DFT results

At the DFT-PBEsol level, monoclinic Al₂ZnSnN₄ (space group Pm, No. 6) (on the lattice of Sc2ZnSnN4) shows a calculated minimum direct energy gap of 0.511 eV.

According to r2SCAN+SOC, rhombohedral InAl₄Sb₃As₂ (space group R3m, No. 160) has an orientationally averaged effective hole mass (harmonic average) of 0.181 mₑ.

At the DFT-r2SCAN level, trigonal Cd₆SeTe₅ (space group P3m1, No. 156) shows a formation energy from the elements of -0.59 eV atom⁻¹.

According to HSE06+D3, antimonselite (antimony triselenide) (-2% biaxial strain in the (010) plane) (remark: without LO-TO splitting) has a highest-frequency Γ mode without LO–TO splitting of 239 cm^-1. Measurements on Sb2Se3 (Pnma) find a highest zone-centre phonon of 213 cm⁻¹ (at 300 K, by Raman spectroscopy, on a single crystal).